Compound & Symmetry & System & Functional & Computed band gap [eV] & observed \\
\hline
PbCuHf & Pnma & - & WC & 0.00 & - \\
CuZr2As2 & P63/mmc & - & PBEsol+SOC & 0.00 & - \\
PtTe2 & P63mc & - & DFT (LDA) & 0.00 & PtTe2 (layered 1T, P-3m1): band gap = 0.5 eV (monolayer, scanning tunneling spectroscopy) \\
Mn2Fe3Ni2 & I4mm & -3% biaxial strain in the (110) plane & PBEsol+DMFT & 0.00 & - \\